Calculated properties

Formula, Space group, Case, Method, Remark, Result, expt.
Co₆BSn₂, Fm3̄m, "(111) surface, d_slab = 12.9 Å", DFT-PBEsol, -, calculated band gap 0.0 eV, -
PdSe, P4₂/mmc, -, r2SCAN+SOC, doubtful: it includes the strain energy of another functional's geometry, formation energy -0.4 eV/atom, -
TlMnSbI₆, P312, "(112̄0) surface, d_slab = 3.8 Å", r2SCAN+rVV10, -, magnetic moment 0.6 μB/atom, -
LuPdAl, P6̄2m, "(101̄0) surface, d_slab = 6.2 Å", DFT-PBEsol, -, surface energy 1.7 J/m2, -
IrCo₅Ni, I4mm, "iridium-site indium, 1 out of 5", DFT (r2SCAN), -, density of states within about 0.4 eV of the Fermi level 0.893 states/eV per atom; spin polarisation near the Fermi level -57.26 %; largest spin moment on one atom 2.017 μB, -
In₈Te₂Se₃S₃, Pm, "indium-site germanium (site 3 of 8), 1 out of 16", HSE06+D3(BJ), doubtful, calculated widest gap near the Fermi level 0.360 eV; net spin moment of the cell 0.500 μB; largest spin moment on one atom 0.073 μB, -
wurtzite BP, -, "phosphorus-site antimony, 1 out of 36", DFT (LDA), doubtful: it includes the strain energy of another functional's geometry, substitution energy 2.6 eV, -
SrCaNi₄Sn₂, P6̄m2, "neutral calcium monovacancy, pure-element reservoirs, 32-atom supercell", DFT (r2SCAN), -, formation energy 3.2 eV, -
YbPtGe, Pnma, "(001) surface, d_slab = 3.7 Å", TM, 4f levels left out, calculated band gap 0.0 eV, "bulk YbPtGe (Pnma): band gap 0 eV (a metal, no gap)"
K₃Ir₂O₆, R3̄, "potassium-site barium, 1 out of 12", DFT (r2SCAN), -, lattice constant a 10.81 Å; lattice constant c 10.61 Å; mean distance from the doped site to its 6 nearest neighbours 2.683 Å; change in volume per atom 0.095 %, -
BaSr₂CaSe₄, P2/m, "selenium-site tellurium (next to 2 Ba, 1 Ca and 3 Sr), 1 out of 16", DFT-PBEsol, -, substitution energy 0.9 eV, -
La2Pd3TiGe4, P-4m2, "neutral Pd-on-Ge antisite (site 1 of 3), 30-atom cell", hybrid DFT (HSE06), -, density of states within about 0.4 eV of the Fermi level 0.387 states/eV per atom, -
ZnP2, Pna21, "(100) surface, 13.8 Å film", hybrid DFT (HSE06), -, surface energy 0.5 J/m2, -
cubic AlAs, -, -, mTASK, -, calculated widest gap near the Fermi level 2.724 eV; calculated gap between filled and empty levels 2.724 eV, "band gap 2.23 eV (sphalerite, 298 K)"
Si₄GeSn₃, Cmm2, "neutral silicon monovacancy (next to 1 Ge, 2 Si and 1 Sn), 32-atom host supercell", mBEEF, -, density of states within about 0.4 eV of the Fermi level 0.200 states/eV per atom, -
CuAuSn, F4̄3m, "(110) surface, d_slab = 8.6 Å", hybrid DFT (HSE06), doubtful, density of states within about 0.2 eV of the Fermi level 0.279 states/eV per atom, -
Ag2AuGaF6, C2/m, "(010) surface, 4.3 Å film", HSE06+BSE, -, binding energy of the lowest direct exciton 1.833 eV; energy of the lowest bright exciton 1.963 eV, -
MgHgSe₂, I4̄2d, "magnesium-site silver, 1 out of 10", r2SCAN+D3(BJ), -, calculated widest gap near the Fermi level 1.020 eV; calculated gap between filled and empty levels 0.000 eV, -
KHgTlTe, F-43m, -, r2SCANh, -, calculated widest gap near the Fermi level 1.955 eV; calculated gap between filled and empty levels 1.955 eV, -
ScRh₆P₄, P6̄, "rhodium-site ruthenium (11-fold site), 1 out of 18", hybrid DFT (HSE06), -, density of states within about 0.4 eV of the Fermi level 0.327 states/eV per atom, -
KIO₃, R3c, -, DFT-PBEsol, -, lattice constant a 6.195 Å, -
ScGe, C2/c, "germanium-site arsenic, 1 out of 14", DFT-PBEsol, -, density of states within about 0.4 eV of the Fermi level 0.496 states/eV per atom, -
ScNiAlO₄, Imma, "neutral nickel monovacancy, pure-element reservoirs, 28-atom supercell", hybrid DFT (HSE06), not the ground state; doubtful: it includes the strain energy of another functional's geometry, formation energy 5.6 eV, -
Rb₃K₂CuAsP, R3m, -, DFT (r2SCAN), doubtful, hole mass (harmonic mean over directions) 1.488 m_e, -
W2MoReS8, Imm2, "neutral Mo-on-W antisite, 24-atom cell, from the pure elements", rev-vdW-DF2, doubtful: it includes the strain energy of another functional's geometry, formation energy -0.2 eV, -
defect wurtzite HC₂N₃, -, "(110) surface, d_slab = 7.7 Å", hybrid DFT (HSE06), -, ionization potential 7.4 eV, -
CoPdAu₂Sn₄, C2/m, "(010) surface, d_slab = 8.3 Å", DFT-PBEsol, -, density of states within about 0.2 eV of the Fermi level 0.670 states/eV per atom, -
SrLuCuSe3, Cmcm, "Te substituting for Se (5-fold site), 1 in 18", r2SCAN+D3(BJ)-ATM, -, substitution energy 0.9 eV, -
Au₅Cu₄Ga₂, C2/m, "(100) surface, d_slab = 12.8 Å", DFT-PBEsol, -, mean distance to the nearest neighbour 2.583 Å; distance between the film's outermost nuclei 12.27 Å; shortest distance between two atoms 2.476 Å, -
Sc4GeCBi, P21/m, "neutral Ge interstitial, 28-atom cell", rev-vdW-DF2, -, density of states within about 0.4 eV of the Fermi level 0.512 states/eV per atom, -
In₃AlN₄, Pmm2, "neutral aluminum monovacancy, 32-atom host supercell", hybrid DFT (HSE06), -, calculated widest gap near the Fermi level 0.571 eV; calculated gap between filled and empty levels 0.571 eV; net spin moment of the cell 3 μB; largest spin moment on one atom 0.594 μB, -
MnAu₃, I4/mmm, -, PET-OMat-S (machine-learned potential), -, bulk modulus 122 GPa, -